Computed values

DFT (PBEsol) gives InVO4 (Cmcm) a formation energy per atom of -2.1 eV/atom. rVV10 predicts that K3Cr2P3S12 (No. 14) (remark: it relaxed far from the starting structure) has a formation energy per atom of -0.7 eV/atom. HISS predicts that Zn2Mo3O8 (P63mc) (on the r2SCAN+U structure) has a calculated band gap of 3.5 eV. In the lab, Zn2Mo3O8 (P63mc) shows a band gap of 1.9 eV. DFT (r2SCAN) predicts that stibnite-type Bi2S3 has a calculated E_g (direct) of 1.72 eV. In the lab, Bi2S3 (Pnma) shows a smallest direct gap of 1.7 eV (electrodeposited film). HSE06+D3 gives K2ReH9 (P-62m) a calculated band gap of 6.4 eV. RPBE gives Heusler Ru2TiSn a V/N of 16 Å^3/atom. r²SCAN+rVV10 predicts that CuSiO3·H2O (R-3) has a Cu spin moment of 0.70 μB. OFR2 predicts that TlAgTe2 (I-4m2) has a V/N of 29 Å^3/atom. Experimentally, TlAgTe2 (I-4m2) has a volume of 29.23 Å³/atom (diffraction). DD-RSH-CAM with spin-orbit coupling gives antifluorite Na2Se (No. 225) (using the r2SCAN-rVV10 relaxed structure) a calculated E_g (direct) of 4.17 eV. MACE-MPA-0 (a learned potential that was trained on PBE), at its own relaxed structure and not DFT's predicts that SnF4 (No. 139) has a V/N of 15 Å^3/atom. Measurements on SnF4 (I4/mmm) find a volume of 13.01 Å³/atom (diffraction). RPBE gives A15 Nb3Ge (No. 223) a longitudinal elastic wave velocity of 5.35 km/s, a transverse speed of sound of 2.54 km/s and a Debye characteristic temperature of 328 K. In experiments on Nb3Ge (Pm-3n), the longitudinal speed of sound is 5.78 km/s (300 K), the transverse speed of sound is 2.9 km/s (300 K) and the Debye temperature is 302 K (calorimetric, crystalline, low-temperature limit). rVV10 predicts that RuO2 (P42/mnm) has a Ru spin moment of 0.00 μB. PBE+D3 predicts that Zn2SiO4 (No. 148) has a formation energy per atom of -2.0 eV/atom. Measurements on it find a formation enthalpy of -1636.7 kJ/mol, or -2.4233 eV/atom (298 K). vdW-DF3-opt2 predicts that rock-salt CoO (No. 225) (remark: the mean of the levels into which its lower symmetry splits it; the same as its TO mode, since it is a metal in this method) has a ν_LO(Γ) of 362 cm⁻¹. When it is measured, the zone-centre LO phonon is 520 cm⁻¹ (rock-salt, neutron scattering). optB86b-vdW gives Na2In2GeS6 (No. 9) a lattice parameter along the a axis of 12.182 Å, a unit cell dimension b of 7.810 Å, a c lattice constant of 12.337 Å and a unit-cell angle β of 109.02 °. Measurements on it find a = 12.165, b = 7.821, c = 12.236 Å (single crystal, 293 K, single-crystal X-ray diffraction, on the paper's own axes). revPBE predicts that α-Ti (P63/mmc) has a V/N of 18 Å^3/atom. As measured, it has a volume of 17.66 Å³/atom (diffraction). B3LYP gives EuIr2Si2 (No. 139) a Eu spin moment of 6.86 μB. revPBE+D3 predicts that OsSb2 (No. 58) has a lattice parameter along the a axis of 5.942 Å, a unit cell dimension b of 6.676 Å and a c lattice constant of 3.180 Å. In experiments on it, a = 5.912, b = 6.653, c = 3.196 Å (diffraction, on the paper's own axes). mTASK predicts that Cs2HgSn3S8 (No. 19) (using the r2SCAN-rVV10 relaxed structure) has a calculated E_g (direct) of 2.97 eV. Experiment gives it a band gap of 2.72 eV (orthorhombic). optB86b-vdW gives Cr2GeC MAX phase (P63/mmc) a formation energy per atom of -0.1 eV/atom. r²SCANh predicts that YAB (YAl3(BO3)4) (R32) has a lattice parameter along the a axis of 9.264 Å and a c lattice constant of 7.209 Å. As measured, it has a = 9.288, c = 7.226 Å (huntite). DFT (r2SCAN) predicts that PtCu3 (Pm-3m) has a lattice parameter along the a axis of 3.682 Å. Experimentally, it has a = 3.68 Å (cP4). HSE06+D3 gives CsLu7Se11 (No. 64) a formation energy per atom of -2.1 eV/atom. HSEsol gives Ru2TiGe (Fm-3m) a calculated E_g (direct) of 0.93 eV.